DFT results

Task: estimate the PBEsol result for ZnCr2O4 (I41/amd).
Answer: ΔE_f -1.9 eV/atom
Measurements on ZnCr2O4 (Fd-3m) find a formation enthalpy of -1539 kJ/mol (third-law analysis of published high-temperature equilibria).

Q: What does MACE-MPA-0 (machine-learned potential) give for MgSnO2 (Pm, no. 6) (remark: doubtful: it includes the strain energy of another functional's geometry)?
A: The ΔE_f is -1.9 eV/atom.